MACE-MPA-0 (machine-learned potential) predicts that CaZnPN (space group P4/nmm, #129) has a c44 of 25.02 GPa, a Poisson's ratio (Voigt–Reuss–Hill average) of 0.332, a polycrystalline P-wave velocity of 5.364 km/s, a shear sound speed (polycrystalline) of 2.690 km/s and a θ_D^el of 361.4 K.
LDA predicts that B2 YZn (space group Pm-3m, #221) has a c44 of 48.11 GPa, a Poisson's ratio (Voigt–Reuss–Hill average) of 0.290, a polycrystalline P-wave velocity of 4.423 km/s, a shear sound speed (polycrystalline) of 2.405 km/s and a θ_D^el of 289.9 K. As measured, YZn (Pm-3m) has a C44 of 47.3 GPa (single crystal, single-crystal measurement) and a Debye temperature of 307 K (from the elastic constants, on a single crystal).
PET-MAD-S 1.6 (machine-learned potential) gives BaSrCuGe (space group R3m, #160) a c44 of 2.03 GPa and a Poisson's ratio (Voigt–Reuss–Hill average) of 0.296.
PET-MAD-S 1.6+D3(BJ) (machine-learned potential) gives HgAt2 (space group P4_2/nmc, #137) a c44 of 3.19 GPa and a Poisson's ratio (Voigt–Reuss–Hill average) of 0.402.
PET-OMAD-S (machine-learned potential) predicts that ordered Ga2P0.5Sb0.5Bi (space group R3m, #160) has a c44 of 19.79 GPa, a Poisson's ratio (Voigt–Reuss–Hill average) of 0.302, a polycrystalline P-wave velocity of 3.481 km/s, a shear sound speed (polycrystalline) of 1.855 km/s and a θ_D^el of 203.8 K.
PET-OMAD-S (machine-learned potential) predicts that Hf2Ga (space group I4/mmm, #139) has a c44 of 87.74 GPa, a Poisson's ratio (Voigt–Reuss–Hill average) of 0.357, a polycrystalline P-wave velocity of 3.584 km/s, a shear sound speed (polycrystalline) of 1.689 km/s and a θ_D^el of 210.6 K.
Stillinger-Weber (force field) gives Hg5S2Se3 (space group R3m) a c44 of 18.67 GPa, a Poisson's ratio (Voigt–Reuss–Hill average) of 0.340, a polycrystalline P-wave velocity of 3.257 km/s, a shear sound speed (polycrystalline) of 1.604 km/s and a θ_D^el of 179.0 K.
PET-OMat-S (machine-learned potential) gives LaSc2In3N6 (space group P3m1) a c44 of 71.69 GPa, a Poisson's ratio (Voigt–Reuss–Hill average) of 0.269, a polycrystalline P-wave velocity of 6.198 km/s, a shear sound speed (polycrystalline) of 3.485 km/s and a θ_D^el of 486.9 K.
PBEsol gives InTiGa2 (space group P4/mmm, #123) a c44 of 32.09 GPa.
PET-MAD-S 1.6+D3(BJ) (machine-learned potential) gives ordered Cd0.5Hg0.25Zn0.25Se (space group P3m1, #156) a c44 of 14.46 GPa, a Poisson's ratio (Voigt–Reuss–Hill average) of 0.356, a polycrystalline P-wave velocity of 3.469 km/s, a shear sound speed (polycrystalline) of 1.641 km/s and a θ_D^el of 183.3 K.
HISS predicts that MoNiAl2 (space group P4/mmm, #123) (remark: doubtful: differences from other cells or methods may come from unequal k-meshes, smearings or other settings) has a c44 of 111.5 GPa.
MACE-MPA-0 (machine-learned potential) predicts that CrCoNi2 (space group P4/mmm, #123) has a c44 of 165.7 GPa, a Poisson's ratio (Voigt–Reuss–Hill average) of 0.244, a polycrystalline P-wave velocity of 6.764 km/s, a shear sound speed (polycrystalline) of 3.938 km/s and a θ_D^el of 581.3 K.